Simulation summary

formula, symmetry, case, method, remark, result, lab value
HgTl₂PbBr₄, C2/m, -, rev-vdW-DF2, -, calculated minimum direct band gap 2.189 eV, -
Ga₂TeS, R3m, "ε = -3% along [11̄00], all other strain components zero", HSE06+D3, doubtful, harmonic mean of the directional hole effective masses 0.259 m_e, -
MgZrAg, P4/nmm, -, PET-OMat-S (machine-learned potential), -, elastic stiffness constant C44 46.12 GPa; ν_H 0.284; isotropic aggregate V_P 4.258 km s⁻¹; aggregate shear-wave velocity V_S 2.339 km s⁻¹; Θ_D (elastic) 282.5 K, -
Fe₄CoGe₂, R3̄m, -, MACE-MPA-0 (machine-learned potential), -, lowest optical phonon frequency at Γ (imaginary shown as negative) 101.6 cm^-1, -
Ni₄Pt₄Cu, I4/mmm, -, rMS-RPBEl, -, N(E) within ~0.2 eV of E_F 1.129 states/eV per atom; spin polarization near E_F -49.54 %; highest spin moment of any atom 0.843 μB, -
ZrTiGe, P6̄2m, pressurized to 5 GPa, DFT (r2SCAN), -, N(E) within ~0.2 eV of E_F 0.568 states/eV per atom, -
Zr₇AlN₂, Fm3̄m, -, hybrid DFT (HSE06), -, ΔE_f -0.8 eV atom⁻¹, -
SrCu₄Sn, F4̄3m, -, AM05, doubtful: the gap is so narrow that the bands may be crossed or inverted, calculated minimum direct band gap 0.755 eV, -
Ge₃Si₂C, P3m1, -, rMS-RPBEl, -, N(E) within ~0.4 eV of E_F 0.111 states/eV per atom, -
Cs₂GeClBr₃, Immm, -2% equibiaxial strain in (001), SCAN+rVV10, -, cell volume per atom 35 A^3/atom, -
C₆H₆N₂O₅, P2₁/c, pressurized to 2 GPa, r²SCAN+rVV10, -, cell volume per atom 9 A^3/atom, "C6H6N2O5 (P21/c) at ambient pressure: volume = 10.14 Å³/atom (150 K, diffraction)"
CuMnO2, P-1, -, HSEsol, -, magnetization M 0.0 μB per atom, -
CrCo₅, P4/mmm, -, MEAM (force field), -, elastic stiffness constant C44 76.49 GPa; ν_H 0.337; isotropic aggregate V_P 5.810 km s⁻¹; aggregate shear-wave velocity V_S 2.881 km s⁻¹; Θ_D (elastic) 430.9 K, -
ZnMnAsO, P4/nmm, collinear uudd ordering, SOGGA, -, highest spin moment of any atom 3.721 μB; relative total energy (ferromagnetic start = 0) 0.134 meV per Mn atom, -
Co₆PtNi, C2/m, -, EAM (force field), -, lowest optical phonon frequency at Γ (imaginary shown as negative) 95.32 cm^-1, -
Sc₅MnPd₄, P4/mmm, spin polarisation off, DFT (r2SCAN), -, cell volume per atom 17 A^3/atom, -
ErCoC, P42/mmc, -, DFT-PBEsol, -, magnetization M 1.1 μB per atom, -
Pd₅InSb, P4/mmm, -, PET-OMAD-S (machine-learned potential), -, G_H 51.33 GPa; Hill-averaged Young's modulus 138.2 GPa; elastic stiffness constant C11 194.8 GPa; elastic stiffness constant C12 115.5 GPa; elastic stiffness constant C13 133.8 GPa; elastic stiffness constant C33 195.5 GPa, -
Cd₆Ag₂Ga, P3̄m1, -, AM05, -, N(E) within ~0.2 eV of E_F 0.290 states/eV per atom, -
KAgZnO2, C2/m, -, DFT (r2SCAN), -, crystallographic density D_x 5.225 g cm⁻³; nearest-neighbor distance averaged over all atoms 2.120 Å; length of lattice vector a 11.85 Å; b 3.257 Å; c lattice constant 8.848 Å; conventional unit cell angle β 114.6 deg, -
Pt₃HgIn₂, P4/mmm, -, DFT-PBEsol, without LO-TO splitting, top zone-centre optical mode 163 cm^-1, -
calcium metaborate, Cccm, -, hybrid DFT (HSE06), -, calculated band gap 7.4 eV, -
HgGaN₃O₆, R3, -, DFT-PBEsol, -, calculated band gap 1.1 eV, -
Sc₄Mn₂Fe₂Si₃Ge, Pm, +1.5% equibiaxial strain in (010), hybrid DFT (HSE06), -, calculated band gap 0.0 eV, -